Computed values

In5Ga2As7 in R3m, on the lattice of In5Ga2P7 / r²SCAN / calculated E$_{gap}$: 0.55 eV
RbKLi2S2 in P4mm / DD-r2SCANH / calculated E$_{gap}$: 5.04 eV
orthorhombic HgGePAs in I2$_1$2$_1$2$_1$, constrained to the CdGePAs lattice / r2SCAN+SOC (remark: doubtful: so small a gap may close between the k-points) / calculated E$_{gap}$: 0.02 eV
rhombohedral BaMg$_2$As$_2$O$_8$ in R$\bar{3}$ / evGW@r2SCAN / calculated E$_{gap}$: 7.59 eV
orthorhombic Ge$_2$N$_2$O in Cmc2$_1$ / GLLB-SC / calculated E$_{gap}$: 4.83 eV
monoclinic Sb$_2$Se$_2$Te in Cm / vdW-DF3-opt1 / calculated E$_{gap}$: 0.44 eV
wurtzite CdS in P63mc / HSE / calculated E$_{gap}$: 2.15 eV; vs expt.: band gap 2.42 eV (hexagonal)
Ba2Ag2S3O in Fmmm / HSEsol / calculated E$_{gap}$: 0.00 eV
Ga2Al3P2Bi3 in R3m / PBEsol0 / calculated E$_{gap}$: 0.62 eV
ZnTe in R3m / HSE / calculated E$_{gap}$: 2.39 eV; vs expt.: ZnTe (F-43m): band gap 2.26 eV
cubic Nb$_2$CrMn in Fm$\bar{3}$m, uniaxial strain ∥ [001]: -2% / SCAN+rVV10 / calculated E$_{gap}$: 0.00 eV
CdO in I4/m / GGA-PBEsol / calculated E$_{gap}$: 0.26 eV; vs expt.: CdO (Fm-3m): optical gap 2.5 eV (direct)
rhombohedral In$_2$Al$_3$P$_4$Sb in R3m, -1% isotropic strain within the (11$\bar{2}$0) plane / HSE / calculated E$_{gap}$: 1.16 eV
monoclinic Na$_2$AuCoO$_4$ in Cm / HSE12s / calculated E$_{gap}$: 4.01 eV
tetragonal GeS$_2$ in I$\bar{4}$2d, +3% isotropic strain within the (001) plane / DFT-LDA (remark: doubtful: it relaxed to a cell whose proportions differ from the given one's by over 8%) / calculated E$_{gap}$: 2.22 eV; vs expt.: unstrained GeS2 (phase not stated): band gap 3.4 eV
CdBeSe2 in I-42d, on the lattice of MgBeSe2 / HSE / calculated E$_{gap}$: 2.99 eV